LaAuGa<sub>2</sub> (space group R-3m, #166); AM05; cell volume per atom: 21.4 Å³/atom
β-GaSe (space group P63/mmc), at 2 GPa; rev-vdW-DF2; theoretical bandgap energy: 0.74 eV; vs experimental value: GaSe (P63/mmc) at ambient pressure: band gap 2.01 eV (295 K, photoluminescence peak)
AgSnGaF6 (space group P3), -3% biaxial strain in the (0001) plane; RS-DDH; theoretical direct band gap: 6.560 eV
SrCa2Te3 (space group P-3m1); PBEsol; ε<sub>s</sub>: 12.2
SrCdC2N4 (space group R-3m), 2 + 2 superlattice; PBEsol; ρ<sub>calc</sub>: 3.897 g/cm^3; average nearest-neighbour interatomic distance: 1.548 Å; length of lattice vector a: 3.732 Å; lattice constant c: 59.37 Å; avg. distance from Cd to its 6 NNs: 2.423 Å; avg. distance from Sr to its 6 NNs: 2.551 Å
Mg<sub>2</sub>CdHg<sub>4</sub>S<sub>7</sub> (space group R3m, #160), ε<sub>biax</sub> = +1% in the (0001) plane; HSE06; strain along the (0001) plane normal: -0.837 %
MgZnIn (space group F-43m, #216); HSE12s; cell volume per atom: 22.4 Å³/atom
ordered In<sub>0.5</sub>Al<sub>0.5</sub>P<sub>0.5</sub>As<sub>0.5</sub> (space group P3m1, #156), +3% shear, axes [1-100] and [0001]; PBEsol; theoretical bandgap energy: 0.84 eV